Computed values

Crystal & Symmetry & System & Method & Remark & Result & observed \\
\hline
La$_3$Cu & Pnma & $\mathrm{K_{La}}$ center (15-fold site), on 1 of 24 sublattice sites & HSE & - & substitution energy 1.54 eV & - \\
Ni7Al3 & C2/m & - & optPBE-vdW & - & density of states within about 0.2 eV of the Fermi level 0.682 states/eV per atom & - \\
Ge$_2$Si$_3$C$_5$ & Imm2 & 2D slab, 1-layer-thick film & rVV10 & doubtful & cleavage energy 0.47 J/m2 & - \\
MgScCu2Ga2 & P-3m1 & (11-20) surface, 6.4 Å film & r²SCAN & - & density of states within about 0.2 eV of the Fermi level 0.608 states/eV per atom & - \\
Sc$_4$Ag$_2$InAl & R-3m & - & GGA-PBEsol & - & bulk modulus 85 GPa & - \\
Pb$_2$CdSTe$_2$ & P-3m1 & - & optB86b-vdW & doubtful: the gap is so narrow that the bands may be inverted & mean electron effective mass 0.20 m_e & - \\
Mo$_3$VS$_2$Se$_6$ & Pm & - & r²SCAN & - & density of states within about 0.4 eV of the Fermi level 0.289 states/eV per atom & - \\
Rb$_2$MgCl$_2$Br$_2$(100) slab & I4/mmm & 12.5 Å thick & GGA-PBEsol & - & calculated smallest direct gap 3.954 eV & - \\
MnAlTe4 & P2/m & sheet, 2 layers & optB88-vdW & - & spin polarisation near the Fermi level 10.88 %; largest spin moment on one atom 3.066 μB & - \\
Ti$_2$NbVO$_8$ & Imm2 & - & GGA-PBEsol & - & bulk modulus 224 GPa & - \\
MgZn$_3$O$_4$(100) slab & I4/mmm & 4.3 Å thick & HISS & - & calculated smallest direct gap 4.291 eV & MgZn3O4 (alloy, P63mc): band gap 3.83 eV (film, optical absorption) \\
Sb$_3$AsS$_6$ & P2$_1$/m & $\mathrm{Bi_{S}}$ center (site 3 of 6), on 1 of 24 sublattice sites & PET-OMAD-S+D3(BJ) (machine-learned potential) & - & substitution energy 1.46 eV & - \\
Ir$_2$O$_2$F$_3$ & C2/c & - & r²SCAN & - & volume 11.3 Å³/atom & - \\
Mn2Ge & P63/mmc & Fe substituting for Ge, 1 in 12 & r²SCAN & - & density of states within about 0.4 eV of the Fermi level 0.591 states/eV per atom; spin polarisation near the Fermi level -26.56 %; net spin moment of the cell 81.93 μB; largest spin moment on one atom 3.594 μB & - \\
Pd$_2$Sn & P-62m & neutral $\mathrm{V_{Sn}}$ center (9-fold site), supercell size: 27 atoms, chemical potential limit: Sn-rich & r²SCAN & - & formation energy 2.55 eV & - \\
CrRh$_3$(111) slab & Pm-3m & 6.5 Å thick & LDA & - & density of states within about 0.2 eV of the Fermi level 1.312 states/eV per atom; spin polarisation near the Fermi level 1.70 %; largest spin moment on one atom 1.244 μB & - \\